DFT (PBEsol) run on silver orthoarsenate (R3c), +1% [11-20] uniaxial strain finished: volume = 14 A^3/atom [experiment: unstrained Ag3AsO4 (P-43n): volume = 14.31 Å³/atom (diffraction)]
r2SCAN+rVV10 run on Al₅InSbAs₅ (Pmm2) (remark: doubtful: it includes the strain energy of another functional's geometry) finished: E_f = -0.5 eV per atom